Q: What does r2SCAN+U give for TiVO2 (space group Pbcm)?
A: The shear modulus is 113 GPa and the elastic modulus (E) is 276 GPa.

Q: What does vdW-DF-cx give for TiTa3S8 (space group P-3m1)?
A: The magnetic moment is 0.00 Bohr magnetons per atom.

Task: estimate the r2SCAN+U result for alpha-FeBiO3.
Answer: bulk modulus B_0 112 GPa
As measured, it has a bulk modulus of 100 GPa (powder, synchrotron XRD in a diamond anvil cell at room temperature).

Q: What does r2SCAN meta-GGA give for In2Sc2N (space group R-3m)?
A: The theoretical density is 5.83 g/cm3, the energy relative to competing phases is 105 meV/atom, the cohesion energy is 4.58 eV atom⁻¹ and the total DOS at the Fermi energy is 0.57 per eV per atom.

Task: estimate the r2SCAN meta-GGA result for LaAg6In6 (space group P4/nbm).
Answer: ΔH_f -0.14 eV atom⁻¹

Q: What does HSE06 hybrid DFT give for Ag2Sc3AsTe4 (space group R-3m)?
A: The calculated minimum direct band gap is 1.15 eV.

Q: What does r2SCAN+U give for VFeO4 (space group C2/m)?
A: The shear modulus is 48 GPa and the elastic modulus (E) is 128 GPa.

Q: What does an optimally tuned hybrid (PBE-based, with a spin-orbit correction) give for CsW3Br3Cl4 (space group R3)?
A: The calculated energy difference ΔE_g between the smallest direct and fundamental band gaps using the optimally tuned (OT) hybrid is 0.00 eV.

Q: What does r2SCAN meta-GGA give for ScZr2N3 (space group P4/nmm)?
A: The shear modulus is 169 GPa and the elastic modulus (E) is 413 GPa.

Q: What does r2SCAN+U give for VGaO4 (space group Cmcm)?
A: The bulk modulus B_0 is 112 GPa.

Q: What does r2SCAN meta-GGA give for TiNb3V7Mo (space group R3m)?
A: The theoretical density is 7.08 g/cm3, the energy relative to competing phases is 20 meV/atom, the cohesion energy is 5.22 eV atom⁻¹ and the total DOS at the Fermi energy is 1.54 per eV per atom.

Task: estimate the PBEsol, with the gap widened to HSE06's result for CaSnN2 (space group R-3m) (carriers: electrons).
Answer: high-frequency dielectric constant with the band gap corrected to the HSE06 value 6.4 and static dielectric constant ε_0 with a scissor correction to the HSE06 gap 22.3

Task: estimate the r2SCAN+rVV10 result for RhNa9Si6O18 (space group R3c).
Answer: average volume per atom 11.4 Å3/atom

Q: What does HSE06 hybrid DFT give for Zn2CdRb2GeTe6 (space group C2/c)?
A: The calculated energy band gap is 1.22 eV.

Q: What does r2SCAN meta-GGA give for ordered Hf0.5Zr0.5N (space group R-3m)?
A: The 300 K resistivity of 8-nm-wide square nanowires calculated with the r²SCAN functional is 26.7 μΩ cm.

Task: estimate the HSE06 hybrid DFT result for Ru2TaEr (space group Fm-3m) (remark: 4f levels left out).
Answer: calculated energy band gap 0.00 eV

Task: estimate the HSE06 hybrid DFT result for Ca3Mg2Cu2As4 (space group P-3m1).
Answer: calculated minimum direct band gap 1.47 eV

Q: What does r2SCAN meta-GGA give for a (101) slab of WTiO4 (space group P2_1/m)?
A: The vacuum work function is 6.08 eV.

Task: estimate the the bands' velocities (r2SCAN, with PBEsol's spin-orbit correction) result for mitrofanovite Pt3Te4 (space group R-3m) (spin-orbit: if heavy).
Answer: r2SCAN plasma energy including any spin-orbit correction 3.78 eV

Q: What does r2SCAN meta-GGA give for Na3Li9Ag6BiSb5 (space group P-4m2)?
A: The average volume per atom is 19.3 Å3/atom.

Q: What does HSE06 hybrid DFT give for YAl(BO3)2 (space group R-3)?
A: The calculated energy band gap is 7.39 eV.

Q: What does ensemble Monte Carlo (on r2SCAN's valleys corrected by HSE06) give for ordered BeTe0.5Se0.5 (space group I-42d) (bands: hse06, direction: fastest, kelvin: 300, field: 100, length: 50)?
A: The maximum electron drift velocity is 1.50 10⁷ cm/s, the electric field to reach 90% of the maximum electron drift velocity is 99 kV/cm, the percentage fall in electron velocity from its maximum on doubling the field is 10 %, the electron drift velocity under an applied field of 100 kV/cm is 1.36 10⁷ cm/s, the ensemble-averaged electron energy at a field strength of 100 kV/cm is 0.099 eV and the transient electron drift velocity averaged over the initial 50 nm at 100 kV/cm is 1.31 10⁷ cm/s.

Task: estimate the phonons alone in r2SCAN, at 300 K result for L21 Zn2AuAg.
Answer: electron λ_mfp (300 K, r2SCAN) 13.8 nm

Q: What does r2SCAN meta-GGA give for Ti4Mg8O7N5 (space group C2/m)?
A: The theoretical density is 4.16 g/cm3, the energy relative to competing phases is 24 meV/atom, the cohesion energy is 5.64 eV atom⁻¹ and the total DOS at the Fermi energy is 0.15 per eV per atom.